Computed values

LDA predicts that palladous chloride (PdCl₂) (#136) has a V/N of 19.8 Å³/atom. In the lab, PdCl2 (Pnnm) shows a volume of 23.33 Å³/atom (diffraction). SevenNet-l3i5 (machine-learned potential) predicts that BiSbTe₃ (#5) (remark: doubtful: it relaxed to a cell whose proportions differ from the given one's by over 8%) has a V/N of 37.0 Å³/atom. r2SCAN predicts that rock-salt BaO (Fm-3m) has a V/N of 21.8 Å³/atom. Tersoff (force field) predicts that GeSi₇ (#160) (+3% uniaxial strain along [0001]) has a V/N of 20.7 Å³/atom.